Within PET-OMat-S (machine-learned potential), Ta₆CN₅ [P-6m2, hexagonal] is found to have a second-order elastic constant C44 of 174.9 GPa, a VRH Poisson's ratio of 0.241, a polycrystalline P-wave velocity of 6.437 km s⁻¹, a S-wave velocity of the polycrystalline material of 3.759 km s⁻¹ and an elastic Debye temperature θ_D of 557.4 K.
Within EV93, ordered Mg₀.₇₅Hg₀.₂₅S [P-43m, cubic] (+1% biaxial strain in the (110) plane) is found to have an orientationally averaged electronic relative permittivity ε_r,∞ of 4.488 and a static refractive index n(0) averaged over directions of 2.118.
SnSc₆Si₂Te₃ [C2/m, monoclinic] was studied in r²SCAN, where its avg. distance from Si to its 6 NNs equals 2.737 Å and its avg. distance from Sn to its 6 NNs equals 2.869 Å.
ordered W₀.₅Mo₂.₅Nb [I4/mmm, tetragonal] was studied in LDA (VWN), where its calculated VBM–CBM gap equals 0.00 eV.
B₄PAs₂Sb [Pmm2, orthorhombic] (+1% biaxial strain in the (100) plane) was studied in HSE06, where its calculated smallest direct gap equals 1.363 eV.
AlB2P3 [P3m1] was studied in PBEsol, where its atomic volume equals 14.2 A^3/atom.
Within PET-OMAD-S (machine-learned potential), AuRb₃SeS [R3c, rhombohedral] is found to have an enthalpy of formation of -0.93 eV/atom.
InYN₂ [I4₁/amd, tetragonal] was studied in PET-OMAD-S (machine-learned potential), where its second-order elastic constant C44 equals 105.2 GPa, its VRH Poisson's ratio equals 0.261, its polycrystalline P-wave velocity equals 6.380 km s⁻¹, its S-wave velocity of the polycrystalline material equals 3.629 km s⁻¹ and its elastic Debye temperature θ_D equals 504.4 K.
NaScBi2O6 [R3] (+1.5% biaxial strain in the (0001) plane) was studied in r²SCAN (remark: doubtful), where its orientationally averaged electronic relative permittivity ε_r,∞ equals 6.048 and its static refractive index n(0) averaged over directions equals 2.459.
Within PET-MAD-S 1.6+D3(BJ) (machine-learned potential), AgNCO [P21/m] (+2% biaxial strain in the (001) plane) is found to have an atomic volume of 14.4 A^3/atom. Measurements on unstrained AgNCO (P21/m) find a volume of 14.89 Å³/atom (diffraction).
spinel CdIn2O4 [Fd-3m] (+1% biaxial strain in the (110) plane) was studied in r2SCAN+D3(BJ)-ATM, where its orientationally averaged electronic relative permittivity ε_r,∞ equals 4.411 and its static refractive index n(0) averaged over directions equals 2.100.
Hf₂N₂S [P-3m1, trigonal] (at 6 GPa) was studied in HSE06, where its calculated smallest direct gap equals 3.038 eV.
Al₃Ni₄Hf [P4/mmm, tetragonal] was studied in PET-OMat-S (machine-learned potential), where its atomic volume equals 13.1 A^3/atom.
Within MS0, Lu₄PbBaO₈ [Amm2, orthorhombic] is found to have a calculated VBM–CBM gap of 3.10 eV.
Sn₄Au₃InCu₄ [I-42m, tetragonal] was studied in LAK (remark: doubtful: it includes the strain energy of another functional's geometry), where its mixing energy relative to CuInSn and CuAuSn in the P42/mmc structure equals 4.942 meV atom⁻¹.
Within PBEsol, Zr3O [P6322] is found to have a resistivity ρ at 300 K of 108.2 μΩ-cm.
Within mTASK, ordered Sn₀.₅Si₀.₅S₂ [I-4, tetragonal] (on the lattice of GeSiS4) is found to have a calculated VBM–CBM gap of 3.31 eV.
Within GLLB-SC, Zn₃HgSSe₃ [Cm, monoclinic] is found to have a conduction-band effective mass of 0.10 m_0.
Within SevenNet-l3i5+D3(BJ) (machine-learned potential), Al₄NP₃ [P-4m2, tetragonal] is found to have a compression modulus of 98 GPa.
dimanganese boride (Mn₂B) [I4/mcm, tetragonal] (+2% biaxial strain in the (100) plane, other dimensions held) was studied in HSE06 (remark: without LO-TO splitting), where its maximum zone-center phonon frequency (no LO-TO splitting) equals 598 cm^-1.
Within LDA, Al₄PdSi [I4₁/amd, tetragonal] is found to have a density of states N(E) averaged over approximately E_F ± 0.4 eV of 0.288 states/eV per atom.
Sn₄Au₂Pd [R-3m, rhombohedral] (+3% uniaxial strain along [0001]) was studied in r²SCAN (remark: without LO-TO splitting), where its maximum zone-center phonon frequency (no LO-TO splitting) equals 158 cm^-1.
Within rev-vdW-DF2, Mo₂Si₂C [P6₃/mmc, hexagonal] (on the lattice of Mo2Ga2C) is found to have a density of states N(E) averaged over approximately E_F ± 0.2 eV of 0.651 states/eV per atom.
ordered Cd₀.₂₅Zn₀.₇₅S [Amm2, orthorhombic] (-1.6% biaxial strain in the (001) plane) was studied in r²SCAN, where its static dielectric constant ε_0 equals 8.7.